{"compound": "L12 FePd3", "space_group": "Pm-3m", "method": "WC", "density of states within about 0.4 eV of the Fermi level [states/eV per atom]": 1.020, "spin polarisation near the Fermi level [%]": -51.17, "largest spin moment on one atom [μB]": 3.258, "lab value": "ordered moment 2.73 μB (ordered AuCu3 type, for Fe)"}
{"compound": "Zr6FeSi2", "space_group": "P31m, No. 157", "system": "neutral Si monovacancy, 27-site supercell", "method": "HSE06", "density of states within about 0.4 eV of the Fermi level [states/eV per atom]": 0.828}
{"compound": "dizirconium silicide", "space_group": "I4/mcm, No. 140", "system": "Ni substitutional on Zr, substitution level 1/16", "method": "OFR2", "density of states within about 0.4 eV of the Fermi level [states/eV per atom]": 0.680}
{"compound": "Ca2Ir4Ga3Sn", "space_group": "P-4m2, No. 115", "system": "neutral antisite Sn on the Ir sublattice (site 2 of 3), 30-site supercell", "method": "r2SCAN", "density of states within about 0.4 eV of the Fermi level [states/eV per atom]": 0.409}
{"compound": "ScHf2Rh4Zn", "space_group": "R-3m", "system": "Hg substituting for Zn, 1 in 4", "method": "optPBE-vdW", "density of states within about 0.4 eV of the Fermi level [states/eV per atom]": 0.583}
{"compound": "LaSn2Sb", "space_group": "P4/mmm, No. 123", "system": "Cd substitutional on Sb, substitution level 1/8", "method": "PBEsol", "density of states within about 0.4 eV of the Fermi level [states/eV per atom]": 0.602}
{"compound": "BaPdAuGe2", "space_group": "Cmme, No. 67", "method": "HSE06", "density of states within about 0.4 eV of the Fermi level [states/eV per atom]": 0.411}
{"compound": "VCr3", "space_group": "P4/mmm, No. 123", "system": "Mo substitutional on vanadium, substitution level 1/8", "method": "r2SCAN", "density of states within about 0.4 eV of the Fermi level [states/eV per atom]": 0.569}
{"compound": "Mn5Si3-type Y5Si3", "system": "Pt substitutional on Si, substitution level 1/12", "method": "HSE06", "density of states within about 0.4 eV of the Fermi level [states/eV per atom]": 0.489}
{"compound": "SrHf15C16", "space_group": "Im-3m, No. 229", "method": "MS1", "density of states within about 0.4 eV of the Fermi level [states/eV per atom]": 0.218}
{"compound": "Ti11Sb5", "space_group": "C2, No. 5", "system": "Bi substitutional on Sb (site 1 of 2), substitution level 1/10", "method": "PBEsol", "density of states within about 0.4 eV of the Fermi level [states/eV per atom]": 1.059}
{"compound": "CeRh3B2", "space_group": "P6/mmm, No. 191", "system": "neutral Ce monovacancy, 36-site supercell", "method": "r2SCAN", "density of states within about 0.4 eV of the Fermi level [states/eV per atom]": 0.594, "spin polarisation near the Fermi level [%]": 30.01, "net spin moment of the cell [μB]": 4.38, "largest spin moment on one atom [μB]": 0.841}
{"compound": "CaAuIn", "space_group": "Pnma, No. 62", "method": "r2SCAN+D4", "density of states within about 0.4 eV of the Fermi level [states/eV per atom]": 0.419}
{"compound": "TaMo2ReSe8", "space_group": "Pmm2, No. 25", "system": "neutral Mo monovacancy (site 1 of 2), 24-site supercell", "method": "HSE06", "density of states within about 0.4 eV of the Fermi level [states/eV per atom]": 0.199, "largest spin moment on one atom [μB]": 0.448}
{"compound": "Si3CGe2", "space_group": "P3m1, No. 156", "method": "LDA", "density of states within about 0.4 eV of the Fermi level [states/eV per atom]": 0.131}
{"compound": "CuIn2S2Se2", "space_group": "C2, No. 5", "method": "PBEsol", "density of states within about 0.4 eV of the Fermi level [states/eV per atom]": 0.604}